formula & space group & system & observed & functional & remark & result \\
\hline
Nb2CN & P4/mmm & sheared by +2.25% between the [110] and [001] axes & - & WC & - & Fermi-surface average of v_F 7.933 10⁵ m/s \\
3R-TaS2 & - & P = 0.5 GPa & TaS2 (3-layer polytype, R3m) at ambient pressure: a = 3.32, c = 17.94 Å (powder X-ray diffraction); TaS2 (hexagonal, P63/mmc) at ambient pressure: density 6.86 g/cm³ & r2SCAN+D3(BJ) & - & lattice parameter a 3.316 angstrom; lattice constant c 18.15 angstrom; mass per unit volume 7.065 g cm⁻³; mean nearest-neighbour distance 2.464 angstrom; min. Ta–1NN distance 2.463 angstrom; maximum first-shell bond length around tantalum 2.466 angstrom \\
GeSi3C3Sn & C2 & +1.5% biaxial strain in the (001) plane & - & GGA-PBEsol & - & lattice parameter a 10.79 angstrom; unit-cell edge length b 4.861 angstrom; lattice constant c 9.511 angstrom; mass per unit volume 4.590 g cm⁻³; mean nearest-neighbour distance 2.000 angstrom; min. Sn–1NN distance 2.197 angstrom \\
Ta2ZnSi & Pmmm & - & - & GGA-PBE & without LO-TO splitting & ω_max(Γ) 320 cm^-1 \\
half-Heusler YPdBi & - & - & - & CHGNet 0.3.0+D3(BJ) (machine-learned potential) & without LO-TO splitting & ω_max(Γ) 124 cm^-1 \\
InAgO & Cmme & - & - & LDA & - & E_f -0.43 eV atom⁻¹ \\
ordered Cd0.1Zn0.9 & Amm2 & (001)-plane biaxial strain: -0.75% & - & GGA-PBEsol & - & average volume per atom 14.7 A^3/atom \\
CsInOS & Pmm2 & - & - & PW91 & - & reciprocal of the direction-averaged inverse hole effective mass 1.206 mₑ \\
In2SeS & P-6m2 & - & - & PET-OMat-S+D3(BJ) (machine-learned potential) & - & elastic stiffness constant C44 10.40 GPa; ν (Hill average) 0.278 \\
Y6ScInN8 & R-3m & -2% biaxial strain in the (10-10) plane & - & PET-OMat-S (machine-learned potential) & - & average volume per atom 13.7 A^3/atom \\
CdZn5SeTe5 & P3m1 & - & - & r2SCAN+D3(BJ) & - & average volume per atom 28.1 A^3/atom \\
ordered In0.75Sc0.25N & Pm & - & - & r²SCAN & - & Sc-site bond length averaged over the 4 nearest neighbours 2.111 angstrom \\
SnSiC2 & P-4m2 & +0.8% biaxial strain in the (001) plane & - & GGA-PBE & - & static ε_r 12.6 \\
HfZr2TiSe8 & R3m & - & - & GGA-PBEsol & - & average volume per atom 20.6 A^3/atom \\
rock-salt InSe & Fm-3m & - & InSe (rhombohedral, R3m): density 5.53 g/cm³ & GGA-PBEsol & - & lattice parameter a 5.805 angstrom; mass per unit volume 6.581 g cm⁻³; mean nearest-neighbour distance 2.902 angstrom \\
Bi2S3 & - & sheet & - & PBE+D4 & - & ionization potential 6.41 eV \\
LiPVO4 & Cmcm & - & - & r²SCAN & - & largest single-site spin moment (m_max) 2.630 Bohr magnetons \\
Sr2TiSnO6 & I4/m & P = 4 GPa & - & GGA-PBE & - & lattice parameter a 5.604 angstrom; lattice constant c 8.063 angstrom; mass per unit volume 5.743 g cm⁻³; mean nearest-neighbour distance 2.099 angstrom; min. Ti–1NN distance 1.961 angstrom; maximum first-shell bond length around titanium 1.966 angstrom \\
MgNi3O4 & R-3m & - & - & GGA-PBEsol & - & lattice parameter a 5.854 angstrom; lattice constant c 7.145 angstrom; mass per unit volume 6.211 g cm⁻³; mean nearest-neighbour distance 2.067 angstrom; min. Ni–1NN distance 2.067 angstrom; maximum first-shell bond length around nickel 2.067 angstrom \\
trigonal Te & P3121 & +1% uniaxial strain along [1-100] & unstrained Te (P3121): volume 33.99 Å³/atom (diffraction) & SevenNet-l3i5+D3(BJ) (machine-learned potential) & - & average volume per atom 32.2 A^3/atom \\
TiNbVN3 & P3m1 & +1.6% biaxial strain in the (11-20) plane & - & GGA-PBE & - & lattice strain perpendicular to the (11-20) planes -0.793 % \\
La2ScAlO6 & I4/m & +1.6% biaxial strain in the (001) plane & - & r²SCAN & - & strain energy 5.674 meV atom⁻¹; direction-averaged in-plane stress σ_ip (positive for tension) 4.864 GPa \\
CdMnTe2 & R-3m & - & - & MACE-MPA-0 (machine-learned potential) & - & E_f -0.23 eV atom⁻¹ \\
ordered CuGa1.5Al1.5 & P-4m2 & P = 10 GPa & - & PET-OMat-S (machine-learned potential) & - & average volume per atom 14.0 A^3/atom \\
S & P3221 & - & S (orthorhombic S8, Fddd): highest zone-centre phonon 470 cm⁻¹ (powder, Raman) & PET-OMat-S (machine-learned potential) & without LO-TO splitting & ω_max(Γ) 487 cm^-1 \\
TiSnTe4 & Imma & - & - & LDA & - & average DOS within approximately ±0.4 eV of the Fermi level 0.597 states/eV per atom \\
HgZn5Se6 & Pm & (001)-plane biaxial strain: -1% & - & LDA & - & CBM effective mass 0.06 mₑ \\
SnGe2Si3N8 & C2 & +2% biaxial strain in the (001) plane, other dimensions held & - & GGA-PBEsol & - & CBM effective mass 0.28 mₑ \\
MoSeTe & P-6m2 & +0.5% biaxial strain in the (0001) plane & - & HSE & - & computed bandgap energy 0.97 eV \\
Y2ScInN4 & I4/mmm & (110)-plane biaxial strain: -2% & - & GGA-PBE & - & strain energy 12.38 meV atom⁻¹; direction-averaged in-plane stress σ_ip (positive for tension) -7.472 GPa \\
HfSSe & R3m & on the lattice of MoSSe & - & rev-vdW-DF2 & - & computed bandgap energy 0.00 eV \\
KNaPdH4 & I-4m2 & - & - & PET-OMAD-S (machine-learned potential) & - & average volume per atom 15.7 A^3/atom \\